Computed values

formula  symmetry  system  method  remark  computed band gap [eV]  experiment
Pd2Te2IBr3  Pm  -  rev-vdW-DF2  doubtful: the gap is so narrow that the bands may be crossed or inverted  0.1  -
RbMgCl3  Pm-3m  +1% biaxial strain in the (110) plane  r2SCAN meta-GGA  -  5.1  -
silver aluminate  P6_3/mmc  +0.75% equibiaxial strain in (11-20)  HSE06 hybrid DFT  -  2.8  unstrained AgAlO2 (β, cristobalite type): band gap = 2.95 eV
MoNa2F5  P4/mmm  -  TASK  not the ground state  2.1  -
In4BiNi  P4/mmm  -  r²SCAN+rVV10  -  0.0  -
LuSeO3F  P2_1/m  -  LC-ωPBE  -  11.1  -
strontium zinc oxide  P3_121  cell parameters taken from BaZnO2  HISS  -  4.3  SrZnO2 (Pnma): band gap = 3.95 eV (nanostructure, optical absorption edge)
SnHgLi2SSe3  Cm  -  r²SCANh  -  1.9  -
Mg4CdS4Se  I-4m2  -  DD-r²SCANH  -  4.6  -
CaNbNO2  P4mm  -  r2SCAN meta-GGA  -  2.3  CaNbNO2 (perovskite, Pnma): band gap = 2.0 eV
thorianite (thorium dioxide)  -  P = 6 GPa  HSE06 hybrid DFT  -  6.2  ThO2 (Fm-3m) at ambient pressure: optical gap = 6.0 eV (approximate value)
AlGa4Sb5  Imm2  shear strain of +4.5% between the [001] and [010] directions  HSE06 hybrid DFT  -  0.7  Al0.2Ga0.8Sb (alloy, F-43m): band gap = 0.94 eV (300 K, cast ingot, p-type 8.6e17 to 2.8e18 cm-3, optical)